* WFeBa2O6 (Immm): HSE sizes of the largest moments within atomic spheres (Fe) 3.52 μB [experiment: WFeBa2O6 (I4/m): ordered moment 3.49 μB (for Fe, 10 K, neutron powder diffraction)]
* chiolite-type Fe3Na5F14 (P4/mnc): HSE sizes of the largest moments within atomic spheres (Fe) 4.11 μB, sizes of the largest moments within atomic spheres (F) 0.11 μB [experiment: Fe3Na5F14 (γ, P42212): ordered moment 5.2 μB (for Fe, neutron diffraction)]
* N2H8V3O8 (P4bm): HSE sizes of the largest moments within atomic spheres (V) 0.68 μB
* WAl2MnO8 (Cmmm): HSE sizes of the largest moments within atomic spheres (Mn) 2.60 μB
* CaV2O4 (P1): HSE sizes of the largest moments within atomic spheres (V) 1.52 μB [experiment: CaV2O4 (antiferromagnetic low-temperature phase, P21/c): ordered moment 1.06 μB (for V, neutron powder diffraction)]
* CeUVO6 (P-31c): HSE sizes of the largest moments within atomic spheres (V) 1.50 μB, sizes of the largest moments within atomic spheres (Ce) 0.96 μB
* Fe2NaCsI8 (P-3): HSE sizes of the largest moments within atomic spheres (Fe) 3.88 μB, sizes of the largest moments within atomic spheres (I) 0.13 μB
* Ce2RbO4 (Cmcm): HSE sizes of the largest moments within atomic spheres (Ce) 0.46 μB
* Cu3O5B (P21/c): HSE sizes of the largest moments within atomic spheres (Cu) 0.78 μB, sizes of the largest moments within atomic spheres (O) 0.20 μB
* Y6CoI10 (P-1): HSE sizes of the largest moments within atomic spheres (Co) 1.36 μB, sizes of the largest moments within atomic spheres (Y) 0.13 μB
* TiFeF6 (Immm): HSE sizes of the largest moments within atomic spheres (Fe) 3.51 μB
* CuTa2P6O21 (P21/c): HSE sizes of the largest moments within atomic spheres (Cu) 0.83 μB
* NbCrBa2O6 (Fm-3m): HSE sizes of the largest moments within atomic spheres (Cr) 2.46 μB
* Re2NiBa4O12 (R-3m): HSE sizes of the largest moments within atomic spheres (Ni) 1.75 μB
* K3UCl7 (Cm): HSE sizes of the largest moments within atomic spheres (U) 1.88 μB
* RbHgRuBr6 (P312): HSE sizes of the largest moments within atomic spheres (Ru) 0.80 μB
* SrAg3Pd4O12 (Im-3): HSE sizes of the largest moments within atomic spheres (Pd) 0.47 μB, sizes of the largest moments within atomic spheres (Ag) 0.12 μB
* Co2Fe3VP6O24 (P1): HSE sizes of the largest moments within atomic spheres (Fe) 4.05 μB, sizes of the largest moments within atomic spheres (Co) 2.70 μB
* Ba6AgTe2I3 (C2/m): HSE sizes of the largest moments within atomic spheres (Ag) 0.21 μB, sizes of the largest moments within atomic spheres (Ba) 0.10 μB
* MnSnO4 (I41md): HSE sizes of the largest moments within atomic spheres (Mn) 2.64 μB
* NbNaCsBr6 (P-31c): HSE sizes of the largest moments within atomic spheres (Nb) 0.70 μB
* CrZnAc2O6 (P4/mmm): HSE sizes of the largest moments within atomic spheres (Cr) 1.65 μB
* W2Mn2LaSr3O12 (P1): HSE sizes of the largest moments within atomic spheres (Mn) 4.17 μB, sizes of the largest moments within atomic spheres (W) 0.38 μB
* RbNa3O8 (I4/mmm): HSE sizes of the largest moments within atomic spheres (O) 0.32 μB
* InCrSnCl6 (P312): HSE sizes of the largest moments within atomic spheres (Cr) 2.78 μB
* OsK2Rb2O4 (C2/m): HSE sizes of the largest moments within atomic spheres (Os) 0.85 μB, sizes of the largest moments within atomic spheres (O) 0.14 μB
* BaHf2F11 (Ibam): HSE sizes of the largest moments within atomic spheres (F) 0.16 μB
* Mn2RbCs3Cl9 (P-3m1): HSE sizes of the largest moments within atomic spheres (Mn) 4.19 μB
* OsPb2LiO6 (P21/c): HSE sizes of the largest moments within atomic spheres (Os) 0.50 μB
* Ac2ScMoO6 (P21/c): HSE sizes of the largest moments within atomic spheres (Mo) 1.67 μB
* spinel Ni2CuS4: HSE sizes of the largest moments within atomic spheres (Ni) 0.92 μB, sizes of the largest moments within atomic spheres (Cu) 0.16 μB, sizes of the largest moments within atomic spheres (S) 0.12 μB
* FeMnMg6O8 (P4/mmm): HSE sizes of the largest moments within atomic spheres (Mn) 4.17 μB, sizes of the largest moments within atomic spheres (Fe) 3.40 μB